DFT results

At the r2SCAN meta-GGA level, hexagonal LiO in P63/mmc shows a total (electronic + ionic) dielectric constant of 8.6.
At the GGA-PBEsol level, orthorhombic Mo<sub>2</sub>NiB<sub>2</sub> shows an average DOS within approximately ±0.2 eV of the Fermi level of 0.372 states/eV per atom, a ħω_p (directional average) of 3.341 eV and a mean ρ<sub>0</sub> × λ over crystal directions of 16.81 10⁻¹⁶ Ω m².
At the GGA-PBEsol level, MgAl in Pmmm, #47 shows a ρ<sub>0λ</sub> along c of 7.944 10⁻¹⁶ Ω m².
According to GGA-PBEsol, Ga3AlSb2P2 in Cmm2 has a softest optical mode frequency at q = 0 (negative if unstable) of 61.69 1/cm, a direction-averaged lattice contribution to the thermal conductivity at room temperature of 18.72 W/mK and an isotropic average of the lattice thermal conductivity tensor at room temperature in the absence of isotopic disorder of 19.16 W/mK.
At the r2SCAN meta-GGA level, Fe<sub>2</sub>RuAl<sub>3</sub> in P4/mmm, #123 (remark: doubtful: it relaxed to a cell whose proportions differ from the given one's by over 8%) shows an average DOS within approximately ±0.2 eV of the Fermi level of 0.645 states/eV per atom, a degree of spin polarisation around E<sub>F</sub> of -55.90 %, a second-order elastic constant C<sub>11</sub> of 174.3 GPa, a second-order elastic constant C<sub>12</sub> of 162.3 GPa, a second-order elastic constant C<sub>13</sub> of 91.94 GPa and a second-order elastic constant C<sub>33</sub> of 333.7 GPa.
According to rVV10, Ta2CdCl6 in C2/m (on the lattice of V2CdCl6) has a mean nearest-neighbor separation of 2.573 angstrom and a mean distance d<sub>avg</sub> of the 6 nearest atoms from the Ta site of 2.577 angstrom.
At the rVV10 level, HfZrPtS<sub>6</sub> in P3m1, #156 (+0.75% biaxial strain in the (0001) plane) shows a volume of 21.9 Å^3/atom.
At the CAM-B3LYP level, VIrGe in F-43m shows a computed minimum direct band gap of 4.211 eV.
At the GGA-PBEsol level, Ca<sub>2</sub>Rh<sub>3</sub> in Immm, #71 shows a softest optical mode frequency at q = 0 (negative if unstable) of 79.23 1/cm.
According to HISS, WRuIr<sub>2</sub> in P4/mmm, #123 has an average DOS within approximately ±0.2 eV of the Fermi level of 0.278 states/eV per atom and a mean carrier speed at the Fermi energy of 7.351 10⁵ m/s.
As measured, unstrained CdSe0.2Te0.8 (alloy, F-43m) has a band gap of 1.43 eV (photoluminescence). At the r2SCAN meta-GGA level, ordered CdSe<sub>0.2</sub>Te<sub>0.8</sub> in R3m, #160 (-1% biaxial strain in the (0001) plane) shows a computed VBM–CBM gap of 0.81 eV.
According to GGA-PBEsol, KMgPCl<sub>6</sub> in P312, #149 (+3.6% biaxial strain in the (10-10) plane) has a total (electronic + ionic) dielectric constant of 20.4.
At the HSE06 hybrid DFT level, MnNi<sub>2</sub>CuN in P4/mmm, #123 (remark: not the ground state) shows a B<sub>0</sub> of 153 GPa.
At the GGA-PBEsol level, TiPtAuZn in I-4m2, #119 shows a volume of 15.3 Å^3/atom.
At the PET-OMat-S (machine-learned potential) level, CdPtNiZn in I-4m2, #119 shows an E<sub>form</sub> of -0.23 eV atom⁻¹.
According to HSE06 hybrid DFT, CdMg6S7 in R3m has a computed VBM–CBM gap of 3.40 eV.
According to HSE06 hybrid DFT, RbSbTe2 in R-3m has a volume of 37.3 Å^3/atom.
According to rVV10, Sn<sub>3</sub>S<sub>2</sub>Se<sub>4</sub> in P-3m1, #164 has an E<sub>form</sub> of -0.36 eV atom⁻¹.
At the r²SCAN+D4 level, La<sub>2</sub>BiO<sub>2</sub> in I4/mmm, #139 (+1.12% shear strain between [001] and [100]) shows an average DOS within approximately ±0.2 eV of the Fermi level of 0.152 states/eV per atom.
At the r2SCAN meta-GGA level, Al<sub>3</sub>PAs<sub>2</sub> in P6<sub>3</sub>mc, #186 shows a hole effective mass m<sub>h</sub>* harmonically averaged over directions of 0.357 m0.
At the GGA-PBEsol level, TaGe in Cmcm, #63 shows an average DOS within approximately ±0.2 eV of the Fermi level of 0.590 states/eV per atom, a ħω_p (directional average) of 4.242 eV and a mean ρ<sub>0</sub> × λ over crystal directions of 12.64 10⁻¹⁶ Ω m².
In experiments on Sr2VO4 (I4/mmm), the volume is 13.22 Å³/atom (diffraction). At the GGA-PBEsol level, layered perovskite Sr<sub>2</sub>VO<sub>4</sub> shows a volume of 12.8 Å^3/atom.
At the DFT-LDA level, SrCaAuAs in F-43m, #216 (remark: doubtful: the gap is so narrow that the bands may be inverted) shows a CBM effective mass of 0.11 m0.
According to r²SCAN+D3(BJ), ordered PtSe<sub>1.5</sub>Te<sub>0.5</sub> in P3m1, #156 (-2% uniaxial strain along [1-100]) has a volume of 21.7 Å^3/atom.
At the r2SCAN meta-GGA level, V3Ag in Cmmm shows an E<sub>form</sub> of 0.15 eV atom⁻¹.
At the rMS-RPBEl level, PtNi<sub>2</sub>Ga in I-4m2, #119 shows an E<sub>form</sub> of -0.40 eV atom⁻¹.
According to WC, ordered Zr<sub>0.5</sub>Hf<sub>0.5</sub>Ir<sub>3</sub> in P4/mmm, #123 has an average DOS within approximately ±0.2 eV of the Fermi level of 0.726 states/eV per atom.
As measured, unstrained Ta2O5 (phase not stated) has a band gap of 3.9 eV. At the HISS+SOC level, Ta<sub>2</sub>O<sub>5</sub> in Cmmm, #65 (+2.4% shear strain between [100] and [010]) shows a computed VBM–CBM gap of 4.39 eV.
At the GGA-PBEsol level, LaAgCdP<sub>2</sub> in P3m1, #156 (on the lattice of LaAgCdAs2) shows a computed minimum direct band gap of 0.723 eV.
At the vdW-DF2 level, Zr<sub>2</sub>TaSi<sub>6</sub> in C222, #21 shows a computed VBM–CBM gap of 0.00 eV.
According to HISS+SOC, ordered PbS<sub>0.25</sub>Se<sub>0.5</sub>Te<sub>0.25</sub> in P2/m, #10 (-0.8% biaxial strain in the (001) plane) (remark: doubtful: the gap is so narrow that the bands may be crossed or inverted) has a computed VBM–CBM gap of 0.08 eV.
At the MACE-MPA-0 (machine-learned potential) level, CuZn<sub>3</sub>Te<sub>4</sub> in P-43m, #215 (-1% biaxial strain in the (110) plane) shows a softest optical mode frequency at q = 0 (negative if unstable) of 47.99 1/cm.